Computed values

the Ti-Mo-Ga compound Ti3MoGa2 (space group P4/mmm, No. 123) was studied in HSE06, where its computed band gap equals 0.00 eV.
Within HSE06, delafossite GaCuO2 (space group R-3m, No. 166) is found to have a computed band gap of 2.44 eV. In the lab, it shows a band gap of 2.55 eV (powder, optical absorption).